We ran PET-OMat-S (machine-learned potential) on Hf1 N2 W1 [P-6m2] (remark: without LO-TO splitting) and found that its highest-frequency Γ mode without LO–TO splitting is 590 cm^-1.
When ordered In<sub>0.25</sub>Ga<sub>0.5</sub>Al<sub>0.25</sub>P [Cm] (-1% biaxial strain in the (010) plane) is calculated with PET-MAD-S 1.6 (machine-learned potential), the mean atomic volume is 21.3 Å3/atom.
We ran PBEsol on ordered Ga<sub>0.125</sub>Al<sub>0.875</sub>P [Pm] (-1% uniaxial strain along [010]) and found that its electron effective mass is 0.33 mₑ.
We ran PBE on TiGeO4 [Pmmm] and found that its calculated bandgap is 1.30 eV.
When Al4 Ba1 [I4/mmm] (+1.5% biaxial strain in the (001) plane) is calculated with PBE+D3, the mean atomic volume is 23.7 Å3/atom.
When bismuth scandate (BiScO<sub>3</sub>) [Pm-3m] is calculated with MACE-MPA-0 (machine-learned potential), the mean atomic volume is 13.6 Å3/atom. As measured, BiScO3 (C2) has a volume of 13.73 Å³/atom (diffraction).
We ran PW91 on Au4 Ga1 La2 Sb1 [R-3m] and found that its calculated bandgap is 0.00 eV.
When ScIn2AlO6 [R3] is calculated with vdW-DF-C09, the calculated minimum vertical band gap is 2.755 eV.
We ran LDA on ordered GaTe<sub>0.25</sub>Se<sub>0.25</sub>S<sub>0.5</sub> [P3m1] and found that its ΔE<sub>f</sub> is -0.54 eV per atom.
When ordered Hf<sub>0.25</sub>Ti<sub>0.75</sub>O<sub>2</sub> [C2/m] (+1.5% uniaxial strain along [001], other dimensions held) is calculated with WC, the calculated minimum vertical band gap is 1.865 eV.
When GeSi7 [R3m] (+0.8% biaxial strain in the (0001) plane) is calculated with PBEsol, the mean atomic volume is 20.6 Å3/atom.
We ran PBEsol on zinc-blende boron arsenide (+3.38% shear strain between [001] and [110]) and found that its energy relative to the unstrained structure is 7.231 meV atom⁻¹ and its shearing stress (τ) is 5.027 GPa.
When O3 Ti1 Y1 [R-3c] is calculated with PBE, the density of states N(E) averaged over approximately E<sub>F</sub> ± 0.2 eV is 0.355 states/eV per atom, the spin polarisation of the electronic states near the Fermi level is 92.11 % and the largest single-site spin moment (m<sub>max</sub>) is 0.626 Bohr magnetons. As measured, O3 Ti1 Y1 (Pnma) has an ordered moment of 0.77 μB (powder, for Ti, low temperature, neutron diffraction).
We ran PET-OMat-S (machine-learned potential) on fcc calcium [Fm-3m] and found that its G<sub>VRH</sub> is 8.40 GPa, its Young's modulus (Voigt–Reuss–Hill average) is 21.62 GPa, its elastic stiffness constant C<sub>11</sub> is 22.22 GPa, its elastic stiffness constant C<sub>12</sub> is 14.31 GPa, its elastic stiffness constant C<sub>44</sub> is 13.81 GPa and its Poisson's ratio ν<sub>H</sub> in the Hill approximation is 0.287. As measured, Ca (Fm-3m) has a shear modulus of 8 GPa, a Young's modulus of 19.6 GPa (fcc, 300 K, annealed), a C11 of 22.8 GPa (single crystal), a C12 of 16 GPa (single crystal), a C44 of 16.3 GPa (inelastic neutron scattering) and a Poisson's ratio of 0.3 (polycrystal, 298 K).
When F6 K1 Li1 V1 [F-43m] is calculated with PBE, the net spin moment is 0.11 μ_B/atom.
We ran r²SCAN on CuInSnO4 [Pmc21] (at 7.5 GPa) and found that its maximum first-shell Cu–neighbour separation r<sub>max</sub> is 2.245 Å and its volume strain ε<sub>V</sub> is -5.058 %.
When Br4 Cu1 Na1 Rb1 [I-4m2] is calculated with PET-OMat-S (machine-learned potential) (remark: without LO-TO splitting), the highest-frequency Γ mode without LO–TO splitting is 211 cm^-1.
We ran PET-MAD-S 1.6 (machine-learned potential) on Ag1 Au2 Sn1 [F-43m] and found that its ΔE<sub>f</sub> is 0.07 eV per atom.
We ran PET-OMat-S (machine-learned potential) on Ni5Zn4Ga [P4/m] and found that its ΔE<sub>f</sub> is -0.28 eV per atom.
We ran GFN1-xTB (tight binding) on gallium(III) arsenide (GaAs) [Fm-3m] (on the lattice of InAs) and found that its bulk modulus is 70 GPa. Measurements on unstrained GaAs (F-43m) find a bulk modulus of 76.9 GPa.
We ran PBEsol on As2 V1 Y1 [P4/mmm] (-3% biaxial strain in the (001) plane) and found that its density of states N(E) averaged over approximately E<sub>F</sub> ± 0.4 eV is 0.707 states/eV per atom, its largest single-site spin moment (m<sub>max</sub>) is 1.830 Bohr magnetons, its energy relative to the unstrained structure is 30.79 meV atom⁻¹ and its average in-plane stress (σ<sub>xx</sub> + σ<sub>yy</sub>)/2 (tensile > 0) is -8.752 GPa.
When CrMnV2O8 [C2/m] is calculated with LDA, the calculated bandgap is 0.00 eV.
We ran GW (G0W0 from PBE) on PbSiC2 [P3m1] and found that its calculated minimum vertical band gap is 0.894 eV.
We ran r2SCAN+rVV10 on Cu1 Zr2 [C2/m] (-2.4% biaxial strain in the (010) plane) and found that its density of states N(E) averaged over approximately E<sub>F</sub> ± 0.2 eV is 0.930 states/eV per atom.